As measured, CaFeSi2O6 (C2/c) has a volume of 11.23 Å³/atom (100 K, diffraction). We ran RPBE on CaFeSi2O6 hedenbergite and found that its mean atomic volume is 12.0 A^3/atom.

When Bi2Mo2O9 in P21/c is calculated with PBE+D3 (remark: D3 may have made this false; of the electrons alone, at long wavelengths), the refr. index is 2.32 and the birefringence δ is 0.0535.

When rhombohedral CsGeCl3 in R3m is calculated with AM05, the theoretical Eg (direct) is 2.12 eV.

In the lab, LiH (Fm-3m) shows a formation enthalpy of -21.6 kcal/mol (298 K, calorimetry). When LiH in Fm-3m, no. 225 is calculated with MS2, the E_f is -0.52 eV/atom.

When Cr5Ge3 in I4/mcm, no. 140 is calculated with r2SCAN+rVV10, the local spin moment on Cr is 2.97 μ_B.

When ZrPt (Pm-3m) is measured, the volume is 18.13 Å³/atom (diffraction). We ran r2SCAN-L on ZrPt in Cmcm, no. 63 and found that its mean atomic volume is 19.3 A^3/atom.

Experiment gives As4S3 (Pnma) a volume of 26.08 Å³/atom (diffraction). We ran DFT (r2SCAN) on dimorphite (As4S3) and found that its mean atomic volume is 29.3 A^3/atom.

We ran revTPSS on La2O2(SO4) in C2/c, no. 15 and found that its E_f is -2.72 eV/atom.

When CsSmCdSe3 in Cmcm, no. 63 is calculated with r2SCAN+D3, the E_f is -1.61 eV/atom.

We ran vdW-DF2 on Li2MoO3(TeO3) in P21/c and found that its theoretical Eg (direct) is 2.97 eV.

Experimentally, CaCO3 (R-3c) has a formation enthalpy of -1207.8 kJ/mol (calcite, 298 K). We ran DFT (r2SCAN) on calcite CaCO3 in R-3c and found that its E_f is -2.43 eV/atom.

When full-Heusler Ru2TiGe is calculated with hybrid DFT (HSE06), the theoretical band gap is 0.67 eV.

We ran HSE06 with spin-orbit coupling on alpha-InCl in P213 (on the r2SCAN+rVV10 structure) and found that its theoretical Eg (direct) is 2.59 eV.

When cubic Laves phase YbAl2 is calculated with DFT (PBE), the E_f is -0.42 eV/atom.

When Mg7Si4O14(OH)2 in C2, no. 5 is calculated with r2SCAN+rVV10, the crystal cohesive energy is 5.73 eV/atom.

We ran DFT (r2SCAN) on Heusler Ru2MnGa in Fm-3m, no. 225 (remark: in its own antiferromagnetic order) and found that its magnetic moment is 0.00 μB/atom.